Computed values

| Formula | Symmetry | System | Theory | Computed smallest direct gap [eV] | measured |
|---|---|---|---|---|---|
| hexagonal La2O3 | - | at 10 GPa | PBE0@PBE | 6.466 | La2O3 (C-form, Ia-3): optical gap = 5.6 eV (film, onset of strong absorption, UV absorption edge) |
| BeZnS2 | P3m1 | +1.5% biaxial strain in the (0001) plane | GW (G0W0@PBE) | 4.621 | - |
| zincblende SiGe | - | - | GW (G0W0@PBEsol) | 2.554 | - |
| rock-salt CaTe | Fm-3m | at 2 GPa | DFT-HSE06 | 3.458 | - |
| KO3Br | R3m | +3.6% biaxial strain in the (0001) plane | DFT (LDA) | 3.788 | - |
| delafossite ScCuO2 | R-3m | - | DFT (LDA) | 2.172 | optical gap = 3.88 eV (3-layer polytype, powder, UV-vis absorption spectra) |
| NaPF6 | Fm-3m | +4.5% biaxial strain in the (001) plane | GW (G0W0@PBEsol) | 12.33 | - |
| zincblende AlAs | - | -1% biaxial strain in the (111) plane | GW (G0W0@PBEsol) | 2.969 | unstrained AlAs (zincblende, F-43m): smallest direct gap = 3.03 eV (300 K, excitonic gap, high impurity content, photoluminescence) |